Experimentally, BaO2 (I4/mmm) has a volume of 16.52 Å³/atom (diffraction). When CaC2-type BaO2 is calculated with LDA, the mean atomic volume is 15.6 Å3/atom. Measurements on unstrained AlN (P63mc) find a volume of 10.43 Å³/atom (diffraction). When wurtzite AlN (P63mc, hexagonal) (-1% axial strain in the [0001] direction) is calculated with PBE, the mean atomic volume is 10.6 Å3/atom. Measurements on NaCoF3 (Pnma) find a volume of 11.83 Å³/atom (293 K, diffraction). When NaCoF3 (Pnma) is calculated with PBE+U, the mean atomic volume is 12.2 Å3/atom. We ran r2SCAN on hafnium tungsten molybdenum nitride (Hf2WMo3N6) (P3m1, trigonal) (+0.8% axial strain in the [0001] direction) and found that its mean atomic volume is 10.6 Å3/atom. We ran PBEsol on In4AsSb3 (Cm, monoclinic) (0.5 GPa) and found that its mean atomic volume is 32.6 Å3/atom. We ran PBE on ruthenium aluminum boride (RuAl2B6) (R-3m, rhombohedral) and found that its mean atomic volume is 8.6 Å3/atom. When Mn3CoNi8 intermetallic (Pmmm, orthorhombic) is calculated with PET-OMat-S (machine-learned potential), the mean atomic volume is 11.2 Å3/atom. We ran LDA on indium gallium phosphide (InGa7P8) (P3m1, trigonal) (+2% (0001) biaxial strain) and found that its mean atomic volume is 20.9 Å3/atom. We ran PBEsol on Au3Ag2In2Sn3 intermetallic (Pm, monoclinic) (3 GPa) and found that its mean atomic volume is 21.0 Å3/atom. When K4PbO4 (P-1) at ambient pressure is measured, the volume is 20.79 Å³/atom (diffraction). When potassium lead oxide (K4PbO4) (P-1, triclinic) (1.5 GPa) is calculated with r2SCAN, the mean atomic volume is 20.1 Å3/atom. When BaPbZr2O6 (Pmm2) is calculated with PBEsol, the mean atomic volume is 14.6 Å3/atom. We ran PET-OMat-S (machine-learned potential) on FeBC (P63mc) (-1% biaxial strain in the (11-20) plane) and found that its mean atomic volume is 7.6 Å3/atom. When sodium lithium silicide (NaLiSi2) (C2/c, monoclinic) is calculated with PET-OMat-S (machine-learned potential), the mean atomic volume is 25.5 Å3/atom. When indium gallium antimonide (In3GaSb4) (Cm, monoclinic) is calculated with PBE, the mean atomic volume is 34.8 Å3/atom. We ran GFN1-xTB (tight binding) on cobalt platinum silicide (Co3PtSi4) (R3, rhombohedral) and found that its mean atomic volume is 12.6 Å3/atom. We ran PBE+D3(BJ) on InBiSb2Te6 (Cm, monoclinic) (+1% axial strain in the [010] direction) and found that its mean atomic volume is 31.8 Å3/atom. We ran PET-MAD-S 1.6 (machine-learned potential) on SiGe (Pmm2, orthorhombic) and found that its mean atomic volume is 21.4 Å3/atom. We ran MACE-MPA-0 (machine-learned potential) on CdCoO2 (R3m) (remark: not the ground state) and found that its mean atomic volume is 14.4 Å3/atom. When Ga2In3N3As2 (Imm2, orthorhombic) is calculated with PBE, the mean atomic volume is 18.6 Å3/atom. We ran PBEsol on aluminum boride (AlB2) (P6/mmm, hexagonal) (-3% (0001) biaxial strain) and found that its mean atomic volume is 8.0 Å3/atom. We ran PBEsol on GeSi5C5Sn (Pm, monoclinic) (-1% (001) biaxial strain) and found that its mean atomic volume is 12.2 Å3/atom. We ran LDA on In2PSb (Cm, monoclinic) and found that its mean atomic volume is 23.1 Å3/atom. When titanium silicide (TiSi) (Cmmm, orthorhombic) is calculated with LDA, the mean atomic volume is 13.8 Å3/atom. We ran PBE on CoNiSi2 (P21) and found that its mean atomic volume is 11.1 Å3/atom. When manganese silver zinc nitride (Mn6AgZnN2) (P4/mmm, tetragonal) (+1% axial strain in the [110] direction) is calculated with LDA, the mean atomic volume is 10.5 Å3/atom. When NbSi2 (P6222) is measured, the volume is 14.60 Å³/atom (diffraction). We ran r2SCAN on C11b NbSi2 and found that its mean atomic volume is 14.6 Å3/atom. When Cr2CdSiO6 (P-3m1, trigonal) is calculated with PBEsol, the mean atomic volume is 11.4 Å3/atom. When DyPtBi intermetallic (F-43m, cubic) is calculated with MACE-MPA-0 (machine-learned potential), the mean atomic volume is 25.3 Å3/atom. We ran PET-MAD-S 1.6 (machine-learned potential) on tantalum niobium carbide (TaNbC2) (P-6m2, hexagonal) (+1.5% (0001) biaxial strain) and found that its mean atomic volume is 11.9 Å3/atom. We ran PBEsol on Ge2NPO (Cc, monoclinic) (+2.4% (001) biaxial strain) and found that its mean atomic volume is 17.1 Å3/atom. In experiments on TiSrO3 (I4/mcm), the volume is 11.84 Å³/atom (diffraction). We ran r2SCAN on antiferrodistortive TiSrO3 and found that its mean atomic volume is 11.9 Å3/atom. We ran LDA on Zn2AsBr (P3m1, trigonal) (-3% (11-20) biaxial strain) and found that its mean atomic volume is 22.9 Å3/atom.